{"compound": "A15 V3Ge", "method": "r2SCAN+D3", "a [Å]": 4.706, "measured": "a = 4.769 Å (beta-W type (A15), X-ray diffraction)"}
{"compound": "BiTaO4", "space_group": "Pnna, No. 52", "method": "BLYP", "a [Å]": 5.818, "b-axis length [Å]": 12.059, "lattice parameter c [Å]": 5.107, "measured": "a = 5.638, b = 11.773, c = 4.961 Å (diffraction, on the paper's own axes)"}
{"compound": "SmAlO3", "space_group": "Pnma", "method": "optB86b-vdW", "a [Å]": 5.310, "b-axis length [Å]": 7.493, "lattice parameter c [Å]": 5.297, "measured": "a = 5.29, b = 7.474, c = 5.291 Å (diffraction, on the paper's own axes)"}
{"compound": "BaPd(IO3)4", "space_group": "P1", "method": "revTPSS", "a [Å]": 5.893, "b-axis length [Å]": 7.395, "lattice parameter c [Å]": 8.028, "angle between the b and c axes [°]": 105.38, "β [°]": 93.71, "angle between the a and b axes [°]": 113.33}
{"compound": "cubic perovskite RbMnF3", "method": "r2SCANh", "a [Å]": 4.221, "measured": "a = 4.25 Å"}
{"compound": "chalcopyrite CuGaTe2", "method": "BLYP", "a [Å]": 6.240, "lattice parameter c [Å]": 12.469, "measured": "a = 5.994, c = 11.91 Å"}
{"compound": "rhombohedral LaAlO3", "space_group": "R-3c", "method": "B3LYP", "a [Å]": 5.412, "lattice parameter c [Å]": 13.195, "measured": "a = 3.79 Å (pseudo-cubic perovskite, single crystal, pseudo-cubic lattice parameter)"}
{"compound": "alpha-Zn3P2", "method": "r2SCAN0", "a [Å]": 8.046, "lattice parameter c [Å]": 11.346, "measured": "a = 8.1, c = 11.45 Å (tetragonal)"}
{"compound": "L12 Pd3Sn", "method": "optB86b-vdW", "a [Å]": 4.005, "measured": "a = 3.97 Å (cubic (fcc))"}
{"compound": "chalcopyrite LiInTe2", "space_group": "I-42d", "method": "LAK", "a [Å]": 6.587, "lattice parameter c [Å]": 12.932, "measured": "a = 6.398, c = 12.46 Å (chalcopyrite)"}
{"compound": "Ba2SmInTe5", "space_group": "Cmc21", "method": "BLYP", "a [Å]": 4.691, "b-axis length [Å]": 21.320, "lattice parameter c [Å]": 14.743, "measured": "a = 4.535, b = 20.151, c = 14.086 Å (153 K, diffraction, on the paper's own axes)"}
{"compound": "Ca(OH)2", "space_group": "P-3m1, No. 164", "method": "PBE+D3", "a [Å]": 3.587, "lattice parameter c [Å]": 4.774, "measured": "a = 3.585, c = 4.871 Å (83 K, diffraction)"}
{"compound": "rock-salt LaSe", "space_group": "Fm-3m", "method": "r2SCAN meta-GGA", "a [Å]": 6.105, "measured": "a = 6.044 Å (diffraction)"}
{"compound": "alpha-quartz-type GaAsO4", "space_group": "P3_121, No. 152", "method": "DFT (PBEsol)", "a [Å]": 5.006, "lattice parameter c [Å]": 11.473, "measured": "a = 4.993, c = 11.366 Å (293 K, diffraction)"}
{"compound": "Dy4GaSbS9", "space_group": "Aea2, No. 41", "method": "DFT (PBE)", "a [Å]": 13.539, "b-axis length [Å]": 13.876, "lattice parameter c [Å]": 14.196, "measured": "a = 13.476, b = 13.81, c = 14.011 Å (293 K, diffraction, on the paper's own axes)"}
{"compound": "inverse spinel MgFe2O4", "space_group": "Imma, No. 74", "method": "DFT (PBEsol)", "a [Å]": 5.817, "b-axis length [Å]": 5.945, "lattice parameter c [Å]": 8.205}